Computed values

According to B3LYP, GeO2 (C2/m, monoclinic) has an electronic permittivity of 3.07, a lowest optical vibration at Γ of 103 cm⁻¹ and a highest vibration at Γ, with the longitudinal shift of 815 cm⁻¹. As measured, GeO2 (P42/mnm) has an electronic permittivity of 4.4 (along c).
At the Meep, on PBEsol level, DyLu3Hg4 (Im-3m, cubic) (gap: HSE06) shows a mask's difference in best focus between two pitches of 10.1 nm and a contrast of the mask's dense lines of 93.6 %.